Calculated properties

Crystal & Space group & System & measured & Method & Remark & Result \\
\hline
NaCl-type mercuric sulfide & - & - & HgS (F-43m): volume 25.05 Å³/atom (diffraction) & vdW-DF-cx & - & volume 20.7 Å³/atom \\
C4H8N2O2Se & P-1 & -1.5% uniaxial strain along [010] & - & HSE06+D3 & - & longest distance from Se to its first shell of neighbours 1.931 Å; mean transverse strain 0.534 % \\
orthorhombic Ba4Ni & Fdd2 & -1% biaxial strain in the (001) plane & - & r²SCAN & - & lattice constant a 14.74 Å; lattice constant b 15.09 Å; lattice constant c 9.219 Å; density 3.939 g/cm³; mean distance to the nearest neighbour 3.054 Å; shortest distance from Ni to its first shell of neighbours 3.011 Å \\
tetragonal LaAu2Hg2 & I4/mmm & - & - & MACE-MPA-0 (machine-learned potential) & - & elastic constant C11 45.48 GPa; elastic constant C12 84.05 GPa; elastic constant C13 47.61 GPa; elastic constant C33 95.97 GPa; elastic constant C44 12.92 GPa \\
Ta2Mo5 & R-3m & - & - & EAM (force field) & - & lowest optical phonon at the zone centre (negative if imaginary) 117.2 cm⁻¹ \\
monoclinic Au3AgSn3 & Cm & - & - & AM05 & doubtful: it includes the strain energy of another functional's geometry & energy of formation -0.03 eV/atom \\
tetragonal AgPt & P4/mmm & - & - & PBEsol & - & density of states within about 0.2 eV of the Fermi level 0.701 states/eV per atom \\
K2Ti4O9 & C2/m & +1.2% uniaxial strain along [010] & K2Ti4O9 (C2/m): a = 18.25, b = 3.79, c = 12.01 Å (on the paper's own axes) & HSE06 & - & lattice constant a 18.49 Å; lattice constant b 3.810 Å; lattice constant c 11.97 Å; density 3.412 g/cm³; mean distance to the nearest neighbour 1.942 Å; shortest distance from K to its first shell of neighbours 2.698 Å \\
monoclinic tetrafluoromethane (CF4) & C2/c & at 8 GPa & - & rVV10 & without LO-TO splitting & top optical phonon 1242 cm-1 \\
BiS2 & C2/m & - & - & M08-HX & - & calculated smallest direct gap 3.854 eV \\
tetragonal CrCo3 & I4/mmm & +1% biaxial strain in the (001) plane & - & PBEsol & doubtful & lattice constant a 3.482 Å; lattice constant c 6.819 Å; density 9.193 g/cm³; mean distance to the nearest neighbour 2.437 Å; shortest distance from Cr to its first shell of neighbours 2.437 Å; longest distance from Cr to its first shell of neighbours 2.462 Å \\
ScB3N4 & P-43m & P-42m order & - & HSE06 & doubtful: a label or description may not fit the structure that was computed & energy relative to the P-43m order 0.000 meV/atom \\